r²SCAN+rVV10 run on BaTe (barium telluride) (P63/mmc) finished: compression modulus = 32 GPa [measured: BaTe (rock-salt, Fm-3m): bulk modulus = 30.5 GPa]
DFT-r2SCAN run on Mg2TaN3 (C2/m) finished: modulus of elasticity in shear = 149 GPa, modulus of elasticity in tension = 358 GPa
DFT-r2SCAN run on Nb4MoGe5Sb5 (P4/n) finished: average volume per atom = 18.9 A^3/atom
r²SCAN+rVV10 run on zinc-blende copper(I) bromide finished: average volume per atom = 22.1 A^3/atom [measured: volume = 23.09 Å³/atom (diffraction)]
DFT-r2SCAN run on GaSiCN(11-20) slab (P3m1) finished: surface energy γ = 2.34 J/m2
DFT-r2SCAN run on LiBS2 (lithium metathioborate) (Pna21) finished: E_form = -0.90 eV atom⁻¹
DFT-r2SCAN run on SrB2O3F2 (P21) finished: modulus of elasticity in shear = 63 GPa, modulus of elasticity in tension = 156 GPa
DFT-r2SCAN run on intermetallic MnPt2Zn2Al2(01-15) slab (R-3m) (remark: on (01−15), nearest to Pt) finished: r²SCAN barrier height E_b for dissociative chemisorption of gaseous H2 = 0.09 eV
the study of adsorption in HSE06+D4 (starting from r²SCAN's structures) run on CuFeS2 (copper iron sulfide) (Pna21), (100) face, slab: large finished: adsorption energy E_ads of NH3 calculated using HSE06 with the D4 dispersion correction = -1.50 eV
HSEsol run on Tl3AsO4 (thallium(I) arsenate) (P63) finished: E_form = -1.08 eV atom⁻¹
DFT-r2SCAN run on NaCuI2 (sodium copper iodide) (P3m1) finished: modulus of elasticity in shear = 9 GPa, modulus of elasticity in tension = 24 GPa
DFT-r2SCAN run on Sc4Pt3Sn (P4/mmm) finished: E_form = -1.09 eV atom⁻¹
DFT-HSE06 run on Ba2AlNbO6 (barium aluminum niobate) (Fm-3m) finished: calculated E_g^dir = 4.60 eV, calculated electronic band gap E_g with SOC included = 4.57 eV, theoretical density = 6.48 g/cm^3, E_hull (compound itself excluded from the hull) = 29 meV per atom
DFT-r2SCAN run on intermetallic LaMgNi4 (F-43m), interstitial H atom finished: single-atom hydrogen binding energy in the host = 0.40 eV, change in cell volume induced by one extra hydrogen atom = 4.5 Å^3, Δμ_tot of the cell upon incorporation of a single H atom = -0.58 μ_B
r²SCAN+D4 run on Sb2Te3 (antimony telluride) (P-3c1) finished: average volume per atom = 34.5 A^3/atom [measured: Sb2Te3 (R-3m): volume = 31.24 Å³/atom (diffraction)]
DFT-r2SCAN run on Pd8AsS(100) slab (P-4) (remark: on (100), with the saddle 0.25 eV below the gas) finished: r²SCAN barrier height E_b for dissociative chemisorption of gaseous H2 = 0 eV
DFT-r2SCAN run on Al2GaIr4KGe (P4/nmm) finished: theoretical density = 10.68 g/cm^3, E_hull (compound itself excluded from the hull) = 42 meV per atom, cohesive energy = 5.45 eV atom⁻¹, N(E_F) = 0.23 per eV per atom
DFT-PBEsol run on AuReN2 (gold rhenium nitride) (P63/mmc), (10-10) face finished: work function φ = 6.02 eV
DFT-r2SCAN run on intermetallic TiTaW3Cd (P4/nmm) finished: magnetization M = 0.00 μB/atom
r²SCAN+rVV10 run on Li3BiZn2O6 (C2/m), (131) surface finished: surface energy γ = 0.97 J/m2
r²SCANh run on RuSi15C16 (P3m1) finished: E_form = -0.19 eV atom⁻¹
DFT-r2SCAN run on Ca23PbW7PoO48 (P-1) finished: compression modulus = 129 GPa
r²SCAN+rVV10 run on Zn7Hg7CuGdSe8S8 (Cm) finished: modulus of elasticity in shear = 16 GPa, modulus of elasticity in tension = 45 GPa
r²SCAN+rVV10 run on KS6 (potassium sulfide) (C2) finished: magnetization M = 0.00 μB/atom